rock salt BrNa in Fm-3m, #225
functional: HSE06+D3
ε_s: 5.6
expt.: static permittivity 6.4

Mn3Sn in P63/mmc
functional: RPBE
formation enthalpy: 0.07 eV/atom

bismuthinite (Bi2S3) in Pnma, #62
functional: PBEsol
remark: without LO-TO splitting
maximum zone-center phonon frequency (no LO-TO splitting): 289 cm-1

orthorhombic CaO3Sn
functional: HSEsol
elastic stiffness c33: 281 GPa
elastic stiffness c44: 83.8 GPa
elastic stiffness c66: 103 GPa

SrBi2Nb2O9 in Cmc21
functional: HSEsol
theoretical band gap: 3.56 eV
expt.: band gap 3.43 eV (orthorhombic)

rock salt HoN
functional: vdW-DF2
volume: 15.3 Å³ per atom
expt.: volume 14.44 Å³/atom (diffraction)

trigonal BaCu2GeS4 in P3_121, #152
functional: r2SCANh
theoretical lowest direct bandgap: 2.28 eV
expt.: band gap 2.49 eV (UV-vis diffuse reflectance)

cubic CdSe in F-43m, #216
functional: LAK
effective isotropic shear modulus μ: 14.9 GPa
polycrystalline elastic modulus E: 40.7 GPa
Poisson's ratio (polycrystalline average): 0.362
elastic stiffness c11: 61.2 GPa
elastic stiffness c12: 43.1 GPa
elastic stiffness c13: 43.1 GPa
expt.: CdSe (F-43m): Young's modulus 53 GPa (film, on GaSb (211)B substrate, nanoindentation); CdSe (P63mc): shear modulus 15.3 GPa, Poisson's ratio 0.37

FeCr2O4 in Fd-3m
functional: r2SCANh
volume: 10.4 Å³ per atom
expt.: volume 10.50 Å³/atom (diffraction)

tetragonal AuI in P4_2/ncm, #138
functional: PBE
theoretical lowest direct bandgap: 2.11 eV

cubic Ba2O6TaYb in Fm-3m, #225
functional: r²SCAN
energy of cohesion: 6.49 eV/atom

monoclinic MoO7TeZn2 in P2_1, #4
functional: r2SCANh
volume: 14.1 Å³ per atom
expt.: volume 14.14 Å³/atom (293 K, diffraction)

rock salt CoO
functional: B3LYP
high-frequency dielectric constant ε_∞: 5.22
expt.: electronic permittivity 5.3 (295 K)

orthorhombic Eu3In2P4 in Pnnm, #58
functional: LDA
formation enthalpy: -0.94 eV/atom

Ba3NiSb2O9 in P63mc
functional: r2SCANh
formation enthalpy: -2.30 eV/atom

monoclinic AsNb2Rb3Se11 in Cc, #9
functional: vdW-DF-cx
formation enthalpy: -0.74 eV/atom

cubic Mg2Si
functional: r2SCANh
elastic stiffness c33: 131 GPa
elastic stiffness c44: 51.5 GPa
elastic stiffness c66: 51.5 GPa
expt.: C44 46.4 GPa (300 K)

orthorhombic Ag2BaS4Sn in I222, #23
functional: HSE06
unit-cell parameter a: 6.851 Å
lattice parameter b: 7.286 Å
cell length c: 8.222 Å
expt.: a = 6.885, b = 7.122, c = 8.136 Å (single crystal, single-crystal X-ray diffraction, on the paper's own axes)

orthorhombic EuGa2Se4 in Fddd, #70
functional: r2SCAN+D3
unit-cell parameter a: 12.747 Å
lattice parameter b: 21.223 Å
cell length c: 21.428 Å
expt.: a = 12.736, b = 21.336, c = 21.579 Å (diffraction, on the paper's own axes)

cubic O3Y2
functional: r2SCANh
volume: 14.9 Å³ per atom
expt.: volume 15.07 Å³/atom (298 K, diffraction)

scheelite-type BaMoO4 in I41/a
functional: PBE+U
remark: of the electrons alone, at long wavelengths
refractive index (RI): 1.87
optical birefringence: 0.0102

lacunar spinel GaS8V4 in F-43m, #216
functional: r²SCAN
volume: 17.6 Å³ per atom
expt.: volume 17.34 Å³/atom (diffraction)

rhombohedral Cl3Re in R-3m, #166
functional: r2SCAN0
volume: 27.6 Å³ per atom
expt.: volume 26.13 Å³/atom (diffraction)

NiSnZr half-Heusler
functional: PBE+D3
formation enthalpy: -0.72 eV/atom